DFT results

ZnGa4Se5 (space group P3m1) was studied in HSE06+D3, where its theoretical band gap equals 1.1 eV. Within DFT (r2SCAN), Cu4HgSn (space group F-43m) is found to have a formation energy of 0.1 eV/atom. GdInO6W (space group Pna21) was studied in DFT (r2SCAN), where its density equals 8.04 g/cm³, its energy above competing phases equals 1 meV/atom and its cohesive energy equals 6.16 eV/atom. LuS2 (space group P-1) was studied in DFT (r2SCAN), where its bulk modulus equals 55 GPa. Within DFT (r2SCAN), HfSb (space group P213) is found to have a density of 11.29 g/cm³, an energy above competing phases of 12 meV/atom, a cohesive energy of 5.07 eV/atom and a states at Fermi level of 0.40 per eV per atom. Within DFT (r2SCAN), Sr2MgH4F2 (space group C2/m) is found to have a theoretical least direct gap of 3.31 eV. Within r2SCAN, from the elastic constants, BaSrHgGe (space group F-43m) is found to have a longitudinal sound speed of a polycrystal of 3.14 km/s, a shear sound speed of a polycrystal of 1.86 km/s and a Debye temperature from the elastic constants of 193 K. Be6Cu7 (space group R-3m) (spin-orbit: if heavy) was studied in isotropic Eliashberg theory in r2SCAN, where its superconducting temperature by isotropic Eliashberg theory in r2SCAN, with any correction for spin-orbit coupling equals 0.5 K. Within DFT (PBEsol), N3Ti3Zr (space group Cm) is found to have a shear modulus of 130 GPa and a Young's modulus of 327 GPa. Within Boltzmann equation in r2SCAN+U, Mg4VO5 (space group R-3m) (temperature: 300) (remark: without scattering by spins) is found to have a mean lattice thermal conductivity in r2SCAN+U at 300 K of 27.4 W/(m K), a lattice thermal conductivity in its worst direction at 300 K by the Boltzmann equation in r2SCAN+U of 19.59 W/(m K) and a ratio of the best direction's lattice thermal conductivity to the worst's at 300 K by the Boltzmann equation in r2SCAN+U of 1.59. Within r2SCAN+U, CuO (space group Pbam) is found to have a density of 6.32 g/cm³ and an energy above competing phases of 28 meV/atom. In experiments on CuO (C2/c), the density is 6.569 g/cm³ (298 K). CdGaInP4Sn (space group I-4) was studied in hybrid DFT (HSE06), where its formation energy equals -0.3 eV/atom. Within derived from HSE06, and from the Bethe-Salpeter equation (on r2SCAN's bands, from G0W0's gap), with any spin-orbit correction, Dy2NaO6Ta (space group R3) (gap: G0W0) is found to have a photon energy of the first bright exciton, with its try's spin-orbit shift of 5.39 eV. Within r2SCAN+rVV10, AsSe3Tl3 (space group P213) is found to have a volume of 29 Å³/atom. Measurements on AsSe3Tl3 (R3m) find a volume of 28.50 Å³/atom (diffraction). O2PbSr (space group P21/m) was studied in DD-r2SCANH with spin-orbit coupling, where its excess of the least direct gap over the band gap by DD-r2SCANH equals 0.25 eV. Ag2Sn (space group P-3m1) was studied in r2SCAN+rVV10, where its shear modulus equals 19 GPa and its Young's modulus equals 52 GPa. Within DFT (r2SCAN), AuO2Tl (space group Imma) is found to have a shear modulus of 20 GPa and a Young's modulus of 56 GPa. Within r2SCAN+U, BO3W (space group P6322) is found to have a bulk modulus of 199 GPa. As4KLa2NaO2Zn4 (space group P4mm) (temperature: 300) was studied in Boltzmann equation in PET-MAD, on a structure that the potential relaxed and DFT didn't, where its mean lattice thermal conductivity at 300 K by the Boltzmann equation in a learned potential equals 2.68 W/(m K), its lattice thermal conductivity in its best direction at 300 K by the Boltzmann equation in a learned potential equals 3.75 W/(m K), its lattice thermal conductivity in its worst direction at 300 K by the Boltzmann equation in a learned potential equals 0.56 W/(m K), its ratio of the best direction's lattice thermal conductivity to the worst's at 300 K by the Boltzmann equation in a learned potential equals 6.71, its mean lattice thermal conductivity with one isotope of each element at 300 K by the Boltzmann equation in a learned potential equals 2.70 W/(m K) and its mean width of the phonons, as a share of their frequency, at 300 K by the Boltzmann equation in a learned potential equals 2.38 %. B4SZr3 (space group P-6m2) was studied in DFT (r2SCAN), where its resistivity at 300 K equals 12 μΩ cm. Within hybrid DFT (HSE06), In2S15 (space group R3) is found to have a formation energy of -0.1 eV/atom. Within DFT (r2SCAN), B-type Gd2O3 (remark: without scattering by spins) is found to have a lattice thermal conductivity along a at 300 K by the Boltzmann equation in r2SCAN of 3.03 W/(m K), a lattice thermal conductivity along b at 300 K by the Boltzmann equation in r2SCAN of 3.20 W/(m K), a lattice thermal conductivity along c at 300 K by the Boltzmann equation in r2SCAN of 2.44 W/(m K), a mean lattice thermal conductivity with one isotope of each element at 300 K by the Boltzmann equation in r2SCAN of 2.90 W/(m K) and a lattice thermal conductivity in its best direction at 300 K by the Boltzmann equation in r2SCAN of 3.20 W/(m K). Measurements on Gd2O3 (Ia-3) find a thermal conductivity of 0.1 W/(cm K), or 10 W/(m K). Within r2SCAN+rVV10, BiScSe3 (space group P21/m) is found to have a shear modulus of 20 GPa and a Young's modulus of 50 GPa. Within AMSET without the carriers' screening of phonons (r2SCAN's bands fitted to HSE06's, with spin-orbit coupling), GaTe2Tl (space group I4/mcm) (temperature: 600, bands: hse06, carriers: electrons, doping: 19) is found to have a mobility of electrons at 600 K by AMSET of 12 cm²/(V s), a mobility of electrons at 600 K by AMSET along the second-best axis of 12 cm²/(V s), a share of polar phonons in the pure crystal's scattering of electrons at 600 K of 97 %, a rate at which polar phonons scatter electrons in the pure crystal at 600 K of 253.6 per ps, a mobility with 10¹⁹ electrons per cm³ at 600 K by AMSET of 12 cm²/(V s) and a conductivity with 10¹⁹ electrons per cm³ at 600 K by AMSET of 19 S/cm. Cd3GeLi2SSe2Te3 (space group Cm) was studied in r2SCAN+rVV10, where its theoretical band gap equals 1.2 eV. Within DFT (r2SCAN), the (001) face of B4C2Ni4ScZr (space group P4/mmm) (without spin polarization) is found to have a surface energy of 2.0 J/m2. AlGe2K3Na2S8 (space group C2) was studied in DFT (r2SCAN), where its magnetic moment equals 0.0 μB/atom. Within r2SCAN+rVV10, the (201) face of C5H8ON2F4 (space group C2/c) is found to have a surface energy of 0.1 J/m2. Rb2Pt (space group Pn-3m) was studied in r2SCAN+rVV10, where its volume equals 58 Å³/atom. Within G0W0 with spin-orbit coupling, 2H-MoS2 is found to have a theoretical band gap of 1.4 eV. Within r2SCAN+rVV10, KGaTe2 (space group C2/c) is found to have a density of 4.31 g/cm³ and a cohesive energy of 3.06 eV/atom. Within a learned potential, on a structure that the potential relaxed and DFT didn't, Ba2C3 (space group C2/m) is found to have a volume by a learned potential, on a structure that it relaxed and DFT didn't of 20.17 Å³ per atom, a formation energy by a learned potential, on a structure that it relaxed and DFT didn't of -0.097 eV per atom and an energy above rivals by a learned potential, on a structure that it relaxed and DFT didn't of 40 meV per atom.